Computed values

Crystal, Symmetry, System, Functional, Remark, Result, lab value
F6 Pt1 Rb2, "P-3m1, trigonal", -, DFT (r2SCAN), -, D_calc 5.45 g/cm3; atomisation energy per atom 3.77 eV/atom, -
Ag1 Cr1 P2 Se6, "P-31c, trigonal", -, r²SCAN+rVV10, the magnetic order is undecided, largest site-resolved magnetic moment 2.93 Bohr magnetons; magnetisation μ0M 0.15 T; FM stabilisation energy against the most favourable competing order 0.0 meV per magnetic atom, -
Cl1 Ga1 Te1, "P3m1, trigonal", -, r²SCAN+D4, -, calculated band gap 2.3 eV, -
Gd2 Mg1 Zn1, "P4/mmm, tetragonal", -, DFT-PBE, -, mean atomic volume 26 Å3/atom, -
LiNiVO4, P4122, -, r²SCAN+U, -, oxidation potential vs. Li metal 4.00 V; reduction limit V_red (vs. Li) 2.59 V; theoretical Li capacity of the first oxidation plateau 148 mAh/g; Li capacity of the first reduction step 106 mAh/g, -
Na4P2O7, Cm, -, DFT (r2SCAN), -, magnetic moment 0.0 μB per atom, -
Mn1 O4 V1, "I41md, tetragonal", -, hybrid DFT (HSE06), -, bandgap calculated with the HSE06 hybrid functional 1.39 eV, -
Bi3 La1 O4 Te2, "C2/m, monoclinic", -, r²SCAN+D4, -, calculated band gap 0.7 eV, -
Na1 O2 Sb1, "C2/c, monoclinic", -, r²SCANh, -, magnetic moment 0.0 μB per atom, -
Bi1 F1 O1, "I4/m, tetragonal", -, DFT-PBE, -, calculated direct gap Eg^dir 2.61 eV, Bi1 F1 O1 (P4/nmm): band gap = 3.64 eV (optical gap)
K1 Na1 Nb1 O6 Ta1, "R-3, rhombohedral", -, DFT (r2SCAN), -, E_f -2.8 eV/atom, -
Cu2 Hf1 Sc1, "Fm-3m, cubic", -, DFT (r2SCAN), -, E_f -0.2 eV/atom, -
Ca2 Cu1 Li1 Pb5, "P4/mmm, tetragonal", -, DFT-PBE, -, mean atomic volume 29 Å3/atom, -
MnSiN2, P41212, element: Mn, r²SCAN+U+V, -, "mean Hubbard parameter U from r2SCAN linear-response calculations 5.84 eV; mean extended Hubbard parameter V for metal–ligand pairs (r2SCAN, linear response) 0.60 eV", -
Mn1 Ni1 Re2 Si2, "Cmcm, orthorhombic", no spin, DFT (r2SCAN), -, bulk elastic modulus 307 GPa, -
RbTaOF4, C2/m, -, r²SCAN+rVV10, -, bulk elastic modulus 44 GPa, -